Computed values

According to PBEsol, LuAuGe (lutetium gold germanide) (P6₃mc) (+2% uniaxial strain along [1-100], other dimensions held) (remark: doubtful) has a ρ(300 K) of 66.1 μΩ·cm. When unstrained LuAuGe (P63mc) is measured, the resistivity is 90 μΩ cm (polycrystal, 300 K).